First-principles data

| Compound | Space group | System | Theory | Remark | Result | experimental value |
|---|---|---|---|---|---|---|
| HfAlC2 | No. 123 | - | PET-OMAD-S (machine-learned potential) | - | Voigt–Reuss–Hill shear modulus 109.4 GPa; Young's modulus E in the Hill approximation 280.1 GPa; elastic tensor component C11 402.1 GPa; elastic tensor component C12 140.6 GPa; elastic tensor component C13 111.1 GPa; elastic tensor component C33 384.8 GPa | - |
| LaYC2I2 | No. 8 | +3.6% (001) biaxial strain | PBE+D3(BJ) | - | d_max from La to its first coordination shell 2.911 Å; (001) out-of-plane strain -2.334 % | - |
| Ga2AlSb3 | No. 119 | - | DFT-LDA | - | theoretical band-gap energy 0.38 eV | - |
| ordered Cd0.25Zn0.75S | No. 156 | - | DFT-LDA | - | theoretical lowest direct band-gap energy E_dir 1.423 eV | Cd0.25Zn0.75S (alloy, P63mc): band gap 3.2 eV (film, optical absorption) |
| AlNbN2Br2 | Pm | - | MACE-MPA-0+D3(BJ) (machine-learned potential) | doubtful: it relaxed to a cell whose proportions differ from the given one's by over 8% | atomic volume 18.8 Å^3/atom | - |
| Zn3P2O8 | No. 15 | - | DFT (PBE) | - | length of lattice vector a 8.344 Å; length of lattice vector b 5.659 Å; c lattice constant 15.61 Å; theoretical density 3.591 g/cm³; mean NN distance 1.637 Å; lattice parameter β (conventional cell) 104.3 degrees | a = 8.14, b = 5.63, c = 15.04 Å (on the paper's own axes), density 3.83 g/cm³ (monoclinic) |
| Ga3AlP2Bi2 | No. 38 | - | PBEsol+D3 | - | ΔE_f -0.07 eV/atom | - |
| CuAu-ordered GaP0.5As0.5 | - | +0.5% (001) biaxial strain | DFT (PBE) | - | atomic volume 22.4 Å^3/atom | - |
| Ni5Au3 | No. 139 | (110) plane strained biaxially by -3%, remaining dimensions unchanged | EAM (force field) | - | energy relative to the unstrained structure 24.07 meV/atom; average in-plane stress (σ_xx + σ_yy)/2 (tensile > 0) -10.67 GPa | - |
| NaSnS2 | Imma | - | DFT (PBE) | doubtful: it includes the strain energy of another functional's geometry | configurational energy (R-3m ordering taken as zero) -1.568 meV/atom | - |
| ordered W0.75Mo0.25Se2 | No. 44 | - | r2SCAN+rVV10 | doubtful | effective mass of electrons 0.48 mₑ | - |
| Pb3Zr2TiO9 | No. 6 | +1.6% (010) biaxial strain | DFT (PBEsol) | - | atomic volume 14.1 Å^3/atom | - |
| ordered RbCl0.8I0.2 | No. 123 | - | PET-MAD-S 1.6 (machine-learned potential) | - | ΔE_f -2.04 eV/atom | - |
| wurtzite GaN | - | +2.4% (0001) biaxial strain | r2SCAN meta-GGA | - | theoretical lowest direct band-gap energy E_dir 1.994 eV | unstrained GaN (2H, P63mc): band gap 3.44 eV (direct) |
| Cd3ZnSn2O8 | No. 6 | - | DFT (PBE) | - | theoretical band-gap energy 0.51 eV | - |
| 1T-TiTe2 | P-3m1 | -1.6% biaxial strain in the (0001) plane | r2SCAN+rVV10 | - | atomic volume 27.0 Å^3/atom | unstrained TiTe2 (P-3m1): volume 26.76 Å³/atom (diffraction) |
| S | No. 154 | - | PBE+D3(BJ) | - | atomic volume 23.4 Å^3/atom | S (Fddd): volume 25.76 Å³/atom (298 K, diffraction) |
| FeNiP2Br2 | No. 6 | - | DFT-LDA | - | theoretical band-gap energy 0.00 eV | - |
| diamond-structure Pb | - | - | DFT (PBEsol) | - | compression modulus 31 GPa | Pb (Fm-3m): bulk modulus 41 GPa |
| AlGe2TaO6 | Fm-3m | at 4 GPa | mBJ | - | theoretical band-gap energy 2.86 eV | - |
| Ca2Sc2CAs2 | P-6m2 | - | r2SCAN meta-GGA | - | lowest zone-centre optic mode frequency (negative when imaginary) 76.41 cm-1 | - |
| La2TiFeO6 | No. 38 | - | r2SCAN meta-GGA | - | effective mass of electrons 0.85 mₑ | - |
| TiNbRu4Al2 | No. 166 | -1% (0001) biaxial strain | DFT-LDA | - | electronic density of states near the Fermi level (within about 0.2 eV) 0.541 states/eV per atom | - |
| NaSb | No. 123 | +2% (001) biaxial strain | DFT (PBE) | - | electronic density of states near the Fermi level (within about 0.2 eV) 0.340 states/eV per atom; mean Fermi speed 11.33 10⁵ m/s | - |